DFT results

With B3LYP, we obtain for wolframite-type gallium tantalate (under biaxial strain of +2.4% in the (001) plane) a theoretical energy gap of 5.34 eV. In the lab, unstrained GaTaO4 (P2/c) shows a band gap of 4.61 eV (powder, diffuse reflectance).
With r²SCAN+D3(BJ), we obtain for Ag2Ga2S3Se (space group #160) (at the lattice parameters of In2Ga2S3Se) a theoretical energy gap of 0.00 eV.
Calculations on GeSn3O8 (space group #47) (at the lattice parameters of HfSn3O8) with HSE06 hybrid DFT yield a theoretical energy gap of 1.88 eV.
With HSE06+D3(BJ), we obtain for tungsten disulphide (space group #166) a theoretical energy gap of 0.00 eV. Experiment gives WS2 (phase not stated) a band gap of 1.4 eV (bulk).
With rVV10+U, we obtain for TiMnSn2O8 (space group #71) a theoretical energy gap of 0.27 eV.
With vdW-DF2, we obtain for tetrabromosilane (space group #121) (at 4 GPa) a theoretical energy gap of 3.20 eV.
Calculations on SrSn2Te3 (space group #164) with HSE06 hybrid DFT yield a theoretical energy gap of 1.06 eV.
With WC, we obtain for In4AlAs5 (space group #119) (at the lattice parameters of In4AlP5) a theoretical energy gap of 0.62 eV.